Computed values

Compound, Space group, Functional, Result, experimental value
SrGaO(BO3), "Pccn, orthorhombic", r2SCAN, stiffness matrix element C11 130 GPa; stiffness matrix element C12 70.8 GPa; stiffness matrix element C13 52.8 GPa; stiffness matrix element C22 89.1 GPa; stiffness matrix element C23 33.7 GPa; stiffness matrix element C33 149 GPa, -
KVBr2F4, C2/m, r2SCAN with spin–orbit coupling, VB spin splitting 0.00 meV; VB spin-splitting coefficient α 0.00 eV Å; magnitude of the conduction-band spin splitting 0.00 meV; linear spin-splitting coefficient of the conduction band 0.00 eV Å, -
MnZn5, "Amm2, orthorhombic", r2SCAN, "plasma energy 3.63 eV; Fermi-surface rms average of v_F 4.24 ×10⁵ m/s; bulk resistivity × electron mean free path 17.4 ×10⁻¹⁶ Ω m²; lowest plasma frequency ω_p 3.19 eV; ω_p,max 4.33 eV; resistivity–mean free path product along the best axis 12.9 ×10⁻¹⁶ Ω m²", -
LaHf2Co2, I4/mmm, r2SCAN, bulk modulus 110 GPa, -
V6CrFe, "Cmmm, orthorhombic", r2SCAN, shear modulus 71.9 GPa; elastic modulus 188 GPa; Poisson's ratio 0.31; density ρ 6.76 g/cm³; B 162 GPa; A_U 0.69, -
TaNb2In, "Cmmm, orthorhombic", r2SCAN, R(450 nm) 56 %; R(550 nm) 54 %; R(633 nm) 54 %; R(650 nm) 55 %, -
CaPt2Ga2, "P4/nmm, tetragonal", r2SCAN, unscreened Drude plasma energy 4.21 eV; smallest principal value of unscreened ħω_p 3.45 eV; first (lowest) plasmon energy 13.78 eV; quasi-static Q_LSPR (−ε_1/ε_2) at 633 nm 0.79; solar absorptance of an opaque sample 33 %; daylight transmission at 10 nm thickness 31 %, -
K3CeBi2Te6, "C2/m, monoclinic", r2SCAN+rVV10 shifted to the HSE06 gap, n(0) 2.65; ε_inf 7.01; refractive index n (λ = 589 nm) 2.86; static electronic birefringence 0.227; Δn at 589 nm 0.309; photon energy hν at the 1 per micron onset of direct absorption 3.60 eV, -
HfTiCAs, P-6m2, r2SCAN, Hf 5d orbital occupancy per atom 3.0; Ti 3d orbital occupancy per atom 2.8; occupied Ti 3d band center relative to the Fermi level -2.48 eV; C 2p orbital occupancy per atom 3.4; occupied C 2p band center relative to the Fermi level -3.33 eV; As 4s orbital occupancy per atom 1.5, -
Fe2Ni3Ir2, "C2/m, monoclinic", r2SCAN, site-resolved magnetic moment (Fe) 3.07 μB; site-resolved magnetic moment (Ir) 0.25 μB, -
TlHfSe2F, "P21/m, monoclinic", HSE06, computed smallest direct gap 1.85 eV; computed band gap with SOC 1.75 eV; computed lowest direct bandgap including spin-orbit interaction 1.77 eV, -
LaPd4Ga6, "P-6m2, hexagonal", r2SCAN, average atomic basin volume of lanthanum from Bader analysis 21.9 Å3; average atomic basin volume of palladium from Bader analysis 19.5 Å3; average atomic basin volume of gallium from Bader analysis 15.0 Å3, -
SrY2Si6, "P6/mmm, hexagonal", r2SCAN, ε_2 at 3 eV excluding the intraband (Drude) term 6.9; ε_2 at 5 eV excluding the intraband (Drude) term 8.7, -
Li2Rh2US6, "C2/m, monoclinic", r2SCAN, magnetic moment per atom 0.00 μB per atom, -
ScZrGaAl, "P2/m, monoclinic", r2SCAN, density of states at the Fermi energy 0.56 per eV per atom, -
K2Na2IrO4, "P21/c, monoclinic", r2SCAN, formation enthalpy -1.43 eV per atom, -
La7Pt2In2, "Imm2, orthorhombic", r2SCAN, lanthanum 5d density of states at the Fermi energy per eV per lanthanum atom 1.04; lanthanum 4f density of states at the Fermi energy per eV per lanthanum atom 0.11; platinum 5d density of states at the Fermi energy per eV per platinum atom 0.13; indium 5s density of states at the Fermi energy per eV per indium atom 0.045; indium 5p density of states at the Fermi energy per eV per indium atom 0.67, -
Rb2CrCl4, I4/mmm, r2SCAN+U+rVV10, volume per atom 28.3 Å3/atom, volume = 29.78 Å³/atom (diffraction)
Cs2Ag2PaSe4, C2/m, r2SCAN+rVV10, normalized first moment of the occupied Pa 5f projected density of states about the VBM -0.92 eV; Se 4p orbital occupancy per atom 4.8; normalized first moment of the occupied Se 4p projected density of states about the VBM -3.10 eV, -
Nb3Ru, "Fm-3m, cubic", r2SCAN, average atomic basin volume of niobium from Bader analysis 15.4 Å3; average atomic basin volume of ruthenium from Bader analysis 20.2 Å3, -
MgPt2O6, P-31m, r2SCAN, bulk modulus 142 GPa, -
SrAu8Zn4, "I4/mmm, tetragonal", r2SCAN, worst-axis ρ_0λ 14.6 ×10⁻¹⁶ Ω m², -
spinel cadmium aluminum sulfide, "Fd-3m, cubic", r2SCAN, electron band mass 0.47 m₀, -
HfZrCoCu, Amm2, r2SCAN, hafnium 5d density of states at the Fermi energy per eV per hafnium atom 0.65; zirconium 4d density of states at the Fermi energy per eV per zirconium atom 0.87; cobalt 3d density of states at the Fermi energy per eV per cobalt atom 0.33; copper 3d density of states at the Fermi energy per eV per copper atom 0.099, -
TlGaPaCl6, "P-31c, trigonal", r2SCAN+rVV10, energy above the convex hull 78 meV atom⁻¹; crystal binding energy relative to isolated atoms 3.94 eV per atom; density ρ 4.02 g/cm³; SOC-corrected formation energy -1.677 eV per atom, -
NiCoVS4, "Imma, orthorhombic", r2SCAN, average Bader charge of Ni 0.58 e; average Bader charge of Co 0.79 e; average Bader charge of V 1.52 e; average Bader charge of S -0.72 e, -
CaYAg3, "Cmcm, orthorhombic", r2SCAN, distance between nearest silver atoms 2.67 angstrom; minimum Ca–Ag interatomic distance 3.06 angstrom; minimum Y–Ag interatomic distance 3.21 angstrom, -
Pb2CuUS5, "Cmc21, orthorhombic", r2SCAN, energy offset ΔE to the next same-spin valence band 0.13 eV, -
ScCu9Sn2, "R-3m, rhombohedral", r2SCAN, "plasma energy 4.20 eV; Fermi-surface rms average of v_F 4.34 ×10⁵ m/s; bulk resistivity × electron mean free path 13.2 ×10⁻¹⁶ Ω m²; lowest plasma frequency ω_p 4.09 eV; ω_p,max 4.26 eV; resistivity–mean free path product along the best axis 13.1 ×10⁻¹⁶ Ω m²", -
Rb2Mg3GeAs4, "C222, orthorhombic", r2SCAN+rVV10, magnitude of C_Q(Ge) 3.42 MHz; highest nuclear quadrupole resonance frequency of germanium 0.570 MHz; main component V_zz of the EFG tensor at As 21.9 ×10²¹ V/m²; electric field gradient asymmetry η at the arsenic nucleus 0.27; magnitude of C_Q(As) 165 MHz; highest nuclear quadrupole resonance frequency of arsenic 83.3 MHz, -
LiCuNpS3, "Cmcm, orthorhombic", r2SCAN, average Bader charge of Li 0.93 e; average Bader charge of Cu 0.43 e; average Bader charge of Np 1.98 e; average Bader charge of S -1.11 e, -
La2Ge2Si, "C2/m, monoclinic", r2SCAN, unscreened Drude plasma energy 3.09 eV; smallest principal value of unscreened ħω_p 2.10 eV; first (lowest) plasmon energy 13.72 eV; solar absorptance of an opaque sample 46 %; daylight transmission at 10 nm thickness 26 %; hyperbolic spectral bandwidth Δ(ħω) 0.00 eV, -